1. Ag₂InSm [I4/mmm, #139]: PBEsol average volume per atom 21.6 Å^3/atom; vs lab value: Ag2InSm (Fm-3m): volume = 21.45 Å³/atom (diffraction)